First-principles data

[DFT (r2SCAN)] Sn4Sb3 in R-3m: average volume per atom = 29.6 Å³ per atom
[DFT (PBE)] KBH4 (potassium borohydride) in P4_2/nmc: average volume per atom = 12.6 Å³ per atom; vs observed: volume 12.01 Å³/atom (diffraction)
[DFT (r2SCAN)] U2NiSi3 in Fmmm: average volume per atom = 18.7 Å³ per atom
[r2SCAN+rVV10] Cu5Be2I9 in P1: average volume per atom = 28.2 Å³ per atom
[r2SCAN+rVV10] Ba3LaAs3 in R3c: average volume per atom = 33.0 Å³ per atom
[DFT (r2SCAN)] Cs6FeCrS6 in Cm: average volume per atom = 35.0 Å³ per atom
[r2SCAN+U] HgFeOF2 in I4_122: average volume per atom = 14.6 Å³ per atom
[DFT (r2SCAN)] NaAlSi in P4/nmm: average volume per atom = 20.6 Å³ per atom; vs observed: volume 21.03 Å³/atom (diffraction)
[DFT (PBE)] BaS2O7 (barium pyrosulfate) in P-1: average volume per atom = 21.6 Å³ per atom
[r2SCAN+rVV10] Gd2OBr2 in P-3m1: average volume per atom = 22.7 Å³ per atom
[DFT (r2SCAN)] CsSrAs in P4/nmm: average volume per atom = 41.5 Å³ per atom
[DFT (r2SCAN)] LaCuO3 in R-3c: average volume per atom = 11.5 Å³ per atom; vs observed: volume 11.54 Å³/atom (diffraction)